## orthorhombic BaI₂ (Pnma)
GGA-PBE results
remark: doubtful: it includes the strain energy of another functional's geometry
heat of formation: -1.90 eV/atom
experiment: formation enthalpy -144.5 kcal/mol (298 K)

## tetragonal AlZr₂ (I4/mcm)
GGA-PBE results
a: 6.853 Å
unit cell dimension c: 5.378 Å
mass per unit volume: 5.508 g/cm3
mean NN distance: 2.850 Å
closest atom–atom distance: 2.689 Å
experiment: a = 6.854, c = 5.501 Å (powder, X-ray diffraction); AlZr2 (phase not stated): density 5.654 g/cm³ (X-ray density)

## rock-salt LuS
GGA-PBE results
calculated bandgap: 0.00 eV

## orthorhombic O₄SnZn₂ (Pbam)
GGA-PBE results
mass per unit volume: 6.178 g/cm3
mean NN distance: 1.976 Å
a: 5.246 Å
cell parameter along the b axis: 9.728 Å
unit cell dimension c: 3.302 Å
Zn–neighbour distance averaged over the 6 closest atoms: 2.339 Å
experiment: O4SnZn2 (spinel, Fd-3m): density 6.393 g/cm³ (X-ray density)

## monoclinic As₃Ga₂In₃N₂ (Cm)
GGA-PBE results
mass per unit volume: 5.818 g/cm3
mean NN distance: 2.238 Å
a: 20.43 Å
cell parameter along the b axis: 3.887 Å
unit cell dimension c: 5.491 Å
conventional unit cell angle β: 105.3 deg

## VSnH (P-6m2)
GGA-PBEsol results
mean density of states in a window of roughly ±0.2 eV centred on E_F: 0.780 states/eV per atom
average Fermi velocity: 2.646 10⁵ m/s
G_H: 70.53 GPa
Young's modulus E in the Hill approximation: 180.1 GPa
elastic tensor component C11: 207.6 GPa
elastic tensor component C12: 78.67 GPa

## tetragonal GePb₂Se₄Sn (P4/mmm)
MACE-MPA-0 (machine-learned potential) results
mean atomic volume: 27.9 A^3/atom

## face-centered cubic Hf(1 1 0) slab, film 18.7 angstroms in thickness
GGA-PBEsol results
mean NN distance: 3.063 Å
film thickness measured between the outermost atomic centers: 16.90 Å
closest atom–atom distance: 2.981 Å